Compound	Space group	measured	Functional	Volume [Å³/atom]
monoclinic BiAgRb2F6	P21/c	-	r²SCAN	19.3
orthorhombic ZnK2Se2	Ibam	-	r2SCAN+rVV10	28.7
monoclinic C10H20N4O6	P21/c	volume = 8.90 Å³/atom (296 K, diffraction)	r2SCAN+rVV10	8.1
La2MnIn8	P4/mmm	-	r²SCAN	26.0
orthorhombic AuCu14Ge	Amm2	-	r²SCAN	12.1
tetragonal Zn3Pd2Zr	P4mm	-	r²SCAN	15.5
orthorhombic NbIBrCl2	Immm	-	r2SCAN+rVV10	28.6
monoclinic CuKBr2F	P21/m	-	r2SCAN+rVV10	22.8
cubic PbHgGdNa	F-43m	-	r²SCAN	26.5
monoclinic PbFeTe2O6	C2/c	-	r2SCAN+U+rVV10	17.0
rhombohedral SnTi4Te8	R-3m	-	r2SCAN+rVV10	29.4
rhombohedral FeAgO3	R-3	-	r2SCAN+U	11.3
Mg4TiPd5	P4/mmm	-	r²SCAN	15.7
monoclinic Zn2KAsH2	P21/m	-	r²SCAN	19.6
tetragonal Al5HfSc4	P4/mmm	-	r²SCAN	19.2
orthorhombic Rh4Ca3Ge4	Immm	-	r²SCAN	19.5
KBeInCl4	P21/m	-	r2SCAN+rVV10	25.4
rhombohedral Hf2SbAs	R3m	-	r²SCAN	21.7
orthorhombic Fe6GeB2	Immm	-	r²SCAN	10.4
ScCoGe	Pnma	-	r²SCAN	15.4
orthorhombic TaK3Po2Se2	Fmm2	-	r2SCAN+rVV10	36.4
monoclinic potassium tetrachlorocobaltate	P21/m	K2CoCl4 (P21/c): volume = 28.35 Å³/atom (diffraction)	r2SCAN+U+rVV10	27.6
monoclinic HgAgCl4	P21/c	-	r2SCAN+rVV10	25.4
Ta2Zn3Al3	Pmmm	-	r²SCAN	15.1